WC predicts that TaMo4 (space group R-3m, rhombohedral) has a mean density of states in a window of roughly ±0.2 eV centred on EF of 0.499 states/eV per atom.

r2SCAN predicts that CuInGeTe3Se (space group P1, triclinic) has a lowest optical phonon frequency at Γ (imaginary shown as negative) of 57.15 cm⁻¹.

HSE06+D3 gives MgI2 (space group R-3m) a lowest optical phonon frequency at Γ (imaginary shown as negative) of 62.39 cm⁻¹.

B3PW91 predicts that BaAg2TiF8 (space group P2/m, monoclinic) (biaxially strained by -1.5% in the (100) plane) has a calculated direct gap Eg,dir of 3.837 eV.

rigid-ion Morse (force field) predicts that MgNiO2 (space group I4_1/amd, tetragonal) (biaxially strained by +1% in the (001) plane) (remark: not the ground state) has a lowest optical phonon frequency at Γ (imaginary shown as negative) of 180.5 cm⁻¹.

optB88-vdW+U predicts that ZnIn2Se4 (space group P-42m, tetragonal) (biaxially strained by -1% in the (001) plane) has a strain-induced change in total energy of 0.922 meV atom⁻¹ and an average in-plane normal stress (+ tensile, − compressive) of -0.506 GPa.

LDA predicts that TaVMn4Ga2 (space group I4/mmm, tetragonal) (remark: doubtful: it includes the strain energy of another functional's geometry) has a ΔH_mix relative to TaMn2Ga (P4/mmm) and VMn2Ga (P4/mmm) of 41.34 meV atom⁻¹.

r2SCAN gives ScZrTe (space group P4/nmm, tetragonal) a bulk resistivity × MFP, c direction of 26.06 10⁻¹⁶ Ω m².

HSE06 gives Ti6Mn3TlIn2 (space group Cmmm, orthorhombic) a mean density of states in a window of roughly ±0.4 eV centred on EF of 0.350 states/eV per atom, a frequency of the highest optical mode at Γ in the computed cell of 320.3 cm⁻¹ and a ΔH_mix relative to Ti2MnIn (P4/mmm) and Ti2MnTl (P4/mmm) of 0.169 meV atom⁻¹.

r2SCAN predicts that low-pressure Mg3BN3 has an atomic volume of 12.3 A^3/atom. As measured, Mg3BN3 (P63/mmc) has a volume of 12.46 Å³/atom (diffraction).

optB88-vdW predicts that L12 VPd3 (remark: without LO-TO splitting) has a highest Γ-point phonon frequency of 209 cm⁻¹.

LDA gives Ba3La (space group Pm-3m, cubic) an atomic volume of 44.5 A^3/atom.

HSE06 predicts that CoSc3N (space group Pm-3m, cubic) has a mean density of states in a window of roughly ±0.2 eV centred on EF of 0.546 states/eV per atom, a spin polarisation near the Fermi level of 37.25 %, a VRH shear modulus G of 66.28 GPa, a Hill-averaged Young's modulus of 166.2 GPa, an elastic stiffness c11 of 184.8 GPa and an elastic stiffness c12 of 76.53 GPa.

HSE06 predicts that YRuIrGa2 (space group I-4m2, tetragonal) (remark: without LO-TO splitting) has a highest Γ-point phonon frequency of 282 cm⁻¹.

HSE06+D3(BJ) gives IO2F (space group Cc, monoclinic) (remark: doubtful: it relaxed to a cell whose proportions differ from the given one's by over 8%) a lowest optical phonon frequency at Γ (imaginary shown as negative) of 85.86 cm⁻¹.

LDA gives VGeO4 (space group I-4) (-3% uniaxial strain along [001], other dimensions held) a net spin moment of 0.17 μB/atom.

PBEsol gives Sc2SeP (space group R-3m, rhombohedral) (remark: without LO-TO splitting) a highest Γ-point phonon frequency of 349 cm⁻¹.

PBE0 predicts that Ba2CdF6 (space group Immm, orthorhombic) has a calculated direct gap Eg,dir of 7.607 eV.

r2SCAN gives YInN2 (space group I-42d, tetragonal) a calculated band gap of 1.72 eV.

r2SCAN gives CdPdAu6 (space group I4/mmm, tetragonal) an a of 4.083 Å, a lattice parameter c of 16.68 Å, a volumetric mass density of 16.72 g/cc, an avg. NN distance rNN of 2.888 Å, a distance from cadmium to the closest atom in its first coordination shell of 2.887 Å and a maximum first-shell bond length around cadmium of 2.899 Å.

PBEsol+U+SOC predicts that CaMo2O4 (space group I4_1/amd, tetragonal) (uniaxial strain ∥ [100]: +3.6%) has a net spin moment of 0.00 μB/atom.

PBEsol gives Rb2MgZnSTe2 (space group Cm, monoclinic) a calculated band gap of 2.05 eV.

PBEsol gives LaAu2ZnSi (space group I-4m2, tetragonal) (remark: without LO-TO splitting) a highest Γ-point phonon frequency of 273 cm⁻¹.

MS1 gives LaYO2H2 (space group P-4m2, tetragonal) a heat of formation of -2.39 eV atom⁻¹.

vdW-DF3-opt2 predicts that ZrTi2N (space group C2/m, monoclinic) has a mean density of states in a window of roughly ±0.4 eV centred on EF of 0.627 states/eV per atom.

mBEEF predicts that CdIn2SiN4 (space group I-42m, tetragonal) (external pressure of 5 GPa) has an atomic volume of 13.3 A^3/atom.

rVV10 gives Hf3PtSe6Te2 (space group P2/m) an atomic volume of 26.6 A^3/atom.

OFR2 gives Ni3Sb (space group Pm-3m, cubic) a heat of formation of -0.12 eV atom⁻¹. In the lab, Ni3Sb (δ, Pmmn) shows a formation enthalpy of -75.3 kJ/mol.

DD-r2SCANH predicts that RbHS (space group Cmcm, orthorhombic) (at 3 GPa, starting from the Ama2 structure) has a calculated band gap of 6.00 eV.

MS0 predicts that LiPtGa (space group P6_3/mmc, hexagonal) has a heat of formation of -0.75 eV atom⁻¹.

LDA predicts that CsMg4PAs2 (space group P4/mmm, tetragonal) (biaxially strained by -2% in the (100) plane) has a calculated direct gap Eg,dir of 0.945 eV.

PBEsol gives InGaY2N4 (space group R3m, rhombohedral) a lowest optical phonon frequency at Γ (imaginary shown as negative) of 42.97 cm⁻¹.